* monoclinic V3GaO8 (#8), uniaxially strained by -3.6% along [010]: r2SCAN max. atomic spin moment m_s 1.149 Bohr magnetons, strain-induced change in total energy 7.525 meV per atom, σ_uniaxial (tensile > 0) -5.453 GPa
* monoclinic KAgC2N2 (#12): PET-OMAD-S (machine-learned potential) mean atomic volume 24 Å³ per atom [observed: KAgC2N2 (P-31c): volume = 23.02 Å³/atom (diffraction)]
* rhombohedral BeCd2Zn5S8 (#160): HSE06 volumetric mass density 4.128 g/cm3, average distance from each atom to its closest neighbor 2.323 Å, unit-cell edge length a 3.857 Å, lattice constant c 76.55 Å, avg. NN distance at the S site (4 neighbors) 2.376 Å
* rhombohedral MgPb3Se3Te (#160): r²SCAN+SOC average electron effective mass 0.78 m₀